Computed values

NbNiSn [F-43m], at 3 GPa / HSE (remark: without LO-TO splitting) / top zone-centre optical mode: 231 1/cm
W2Nb2GeSi7 [P4mm] / PET-MAD-S 1.6 (machine-learned potential) (remark: without LO-TO splitting) / top zone-centre optical mode: 413 1/cm
InGa2SbAs2 [Imm2] / PET-OMAD-S (machine-learned potential) (remark: without LO-TO splitting) / top zone-centre optical mode: 237 1/cm
BiSbTe3 [P2/m] / rVV10 (remark: without LO-TO splitting) / top zone-centre optical mode: 146 1/cm [observed: BiSbTe3 (alloy, R-3m): highest zone-centre phonon = 155.5 cm⁻¹ (Raman)]
CdLuAsS [R3m] / GGA-PBEsol (remark: without LO-TO splitting) / top zone-centre optical mode: 284 1/cm
AuCoSe2 [P63/mmc] / GGA-PBEsol (remark: without LO-TO splitting) / top zone-centre optical mode: 318 1/cm
SnGeSi6 [P3m1] / GFN1-xTB (tight binding) (remark: without LO-TO splitting) / top zone-centre optical mode: 458 1/cm
FeAsTe [P21/c], -3% uniaxial strain along [010] / r²SCAN (remark: without LO-TO splitting) / top zone-centre optical mode: 337 1/cm
CsRbLi4BiSb [Pmm2], at 4 GPa / vdW-DF2 (remark: without LO-TO splitting) / top zone-centre optical mode: 415 1/cm
Sn3SiGe4 [Amm2], +1% biaxial strain in the (100) plane, other dimensions held / MACE-MPA-0 (machine-learned potential) (remark: without LO-TO splitting) / top zone-centre optical mode: 290 1/cm
Cu3AsS4 [P-43m], +0.8% biaxial strain in the (001) plane / PET-OMAD-S (machine-learned potential) (remark: without LO-TO splitting) / top zone-centre optical mode: 315 1/cm
TiTa3C2 [P3m1] / SevenNet-0 (machine-learned potential) (remark: without LO-TO splitting) / top zone-centre optical mode: 609 1/cm